compound, symmetry, case, method, remark, result, measured
Mg3CTe, Pm-3m, "neutral C vacancy, 40-atom cell", DFT (PBE), -, calculated largest energy gap near the Fermi level 0.815 eV; calculated energy separation between the highest filled and lowest empty states 0.000 eV, -
GeSi2N4, #11, -, DFT-LDA, -, minimum nearest-neighbour distance 1.720 Å, -
molybdenum ditelluride (MoTe2), -, two-dimensional crystal, HSE06 hybrid DFT, "doubtful: the step to a band edge, which was taken from another method's bands, may not hold here", calculated energy gap 1.74 eV, -
3R-MoS2, R3m, "sheet, 2 layers", rVV10, doubtful, CBM depth below vacuum 4.50 eV, MoS2 (P63/mmc): electron affinity = 4 eV
WMoTe3S, -, two-dimensional crystal, HSEsol, -, calculated energy gap 1.63 eV, -
anatase TiO2, I41/amd, "(110) surface, 5.3 Å film", DFT-LDA, -, ⟨dNN⟩ 1.803 Å; distance between the top and bottom atomic planes of the slab 4.317 Å; minimum nearest-neighbour distance 1.778 Å, -
ordered Ge2.5Si1.5C (010), #8, 3.7 Å thick film, DFT (PBE), -, ⟨dNN⟩ 2.073 Å; distance between the top and bottom atomic planes of the slab 3.552 Å; minimum nearest-neighbour distance 1.804 Å, -
cesium magnesium bromide (CsMgBr3), #194, -, PET-MAD-S 1.6+D3(BJ) (machine-learned potential), -, frequency of the highest optical mode at Γ in the computed cell 337.4 cm^-1, -
iron carbide (Fe3C), #62, "boron atom occupying a carbon lattice site, 12.5% B-doped", DFT (PBEsol), -, lattice constant a 4.970 Å; unit-cell edge length b 6.652 Å; lattice constant c 4.374 Å; average distance from the impurity site to the 6 nearest atoms 2.012 Å; relative change in volume per atom 0.389 %, -
AlH3, Pnnm, "neutral H vacancy (site 2 of 4), 48-atom cell", HSE06 hybrid DFT, -, calculated largest energy gap near the Fermi level 2.032 eV; calculated energy separation between the highest filled and lowest empty states 1.603 eV; total spin moment ms of the cell 1 Bohr magnetons; largest atomic spin magnetic moment 0.045 Bohr magnetons, "undoped AlH3 (R-3c): optical gap = 3.72 eV (powder, UV-vis diffuse reflectance absorption edge)"
ordered InSe0.75S0.25, #31, "two-dimensional crystal, 2L", PBE+D3(BJ), -, ⟨dNN⟩ 2.615 Å; height difference Δz between the highest and lowest atoms 13.76 Å; average spacing between adjacent layers 8.336 Å, -
sederholmite (nickel selenide), -, "(10-10)-oriented surface, 9.5 Å thick film", r2SCAN meta-GGA, -, mean density of states in a window of roughly ±0.2 eV centred on EF 0.628 states/eV per atom, -